Simulation summary

Formula, Space group, System, Functional, Remark, Result, experimental value
AlIn₃SbN₃, Pmm2, -, PET-OMAD-S (machine-learned potential), -, lowest zone-center optical phonon frequency (negative if imaginary) 72.54 1/cm, -
Ti8Mo2NiPt, I4/mmm, -, vdW-DF3-opt2, -, calculated band gap 0.00 eV, -
LaBr₂, R3m, under biaxial strain of +2.4% in the (0001) plane, r2SCAN+D4, -, average volume per atom 35.2 Å^3/atom, unstrained LaBr2 (P63/mmc): volume 33.71 Å³/atom (diffraction)
AlAg₄Sc, F-43m, lattice fixed to that of ScCu₄Al, SevenNet-0 (machine-learned potential), without LO-TO splitting, maximum zone-center phonon frequency (no LO-TO splitting) 536 1/cm, -
IrRhCdPb, F-43m, -, DFT (r2SCAN), without LO-TO splitting, maximum zone-center phonon frequency (no LO-TO splitting) 158 1/cm, -
InBSb₂, P-4m2, uniaxial strain ∥ [001]: +0.8%, DFT (LDA), -, DOS near E_F (about ±0.2 eV) 0.117 states/eV per atom; E(ε) − E(0) 0.482 meV per atom; applied uniaxial stress (σ > 0 for tension) 0.629 GPa, -
CaBaSe₂O₆, R-3, -, DFT (r2SCAN), -, formation energy per atom -1.99 eV per atom, -
ZnHgMg₂Se₄, P3m1, -, PET-OMat-S (machine-learned potential), -, lowest zone-center optical phonon frequency (negative if imaginary) 24.86 1/cm; direction-averaged lattice contribution to the thermal conductivity at 300 K 2.468 W/(m K); lattice contribution to the thermal conductivity normal to the c axis at 300 K 3.076 W/(m K); c-axis lattice thermal conductivity at 300 K 1.254 W/(m K); average κ_L at 300 K (isotopically pure) 2.541 W/(m K), -
AuRb₂Cs₂Br₃, Cmmm, -, PET-OMat-S (machine-learned potential), -, shear sound speed (polycrystalline) 1.181 km/s; Debye temperature Θ_D from the average sound velocity 108.3 K, -
Al₂In₂N₃As, Pm, -, DFT (LDA), doubtful: it includes the strain energy of another functional's geometry, formation energy per atom -0.54 eV per atom, -
CuAgCa₂S₄, C2/m, -, hybrid DFT (HSE06), -, lowest zone-center optical phonon frequency (negative if imaginary) 48.11 1/cm, -
chalcopyrite AgGaS2, I-42d, "+3% biaxial strain in the (110) plane, other dimensions held", PET-OMat-S (machine-learned potential), -, E(ε) − E(0) 15.82 meV per atom; mean in-plane normal stress in the tension-positive convention 3.555 GPa, -
Zn₂Cd₃STe₄, Cm, -, DFT-PBEsol, without LO-TO splitting, maximum zone-center phonon frequency (no LO-TO splitting) 286 1/cm, -
AgGaSnO4, I-4, -, DFT (r2SCAN), doubtful, direction-averaged hole mass m_h (harmonic mean) 3.035 m_e, -
AlPdNb, P6₃/mmc, -, hybrid DFT (HSE06), without LO-TO splitting, maximum zone-center phonon frequency (no LO-TO splitting) 311 1/cm, -
Pt₃Ge, I4/mcm, -, DFT (r2SCAN), -, formation energy per atom -0.31 eV per atom, -
Be3CdS2Se2, R3m, -, DFT-PBEsol, -, lowest zone-center optical phonon frequency (negative if imaginary) 41.48 1/cm, -
MgCaRb₂F₆, Fm-3m, -, PET-MAD-S 1.6 (machine-learned potential), -, average volume per atom 15.3 Å^3/atom, -
CrRh3, Pm-3m, -, DFT-PBEsol, without LO-TO splitting, maximum zone-center phonon frequency (no LO-TO splitting) 236 1/cm, -
CdMg₃O₄, P3m1, -, DFT-PBEsol, -, formation energy per atom -2.21 eV per atom, -
Ga₂Cs₂As₂O, C2/m, -, hybrid DFT (HSE06), -, average distance between As and its 3 nearest neighbours 2.537 Å, -
Fr2TlInI6, Fm-3m, -, PET-MAD-S 1.6+D3(BJ) (machine-learned potential), without LO-TO splitting, maximum zone-center phonon frequency (no LO-TO splitting) 135 1/cm, -
ScBaTe₃, C2/m, -, MVS, -, direction-averaged hole mass m_h (harmonic mean) 1.026 m_e, -
Cs2CaS2, Ibam, -, hybrid DFT (HSE06), -, ρ 3.204 g/cm3; mean nearest-neighbour distance 3.017 Å; cell length a 7.778 Å; b-axis length 13.78 Å; c lattice constant 7.157 Å; average distance between S and its 2 nearest neighbours 2.720 Å, -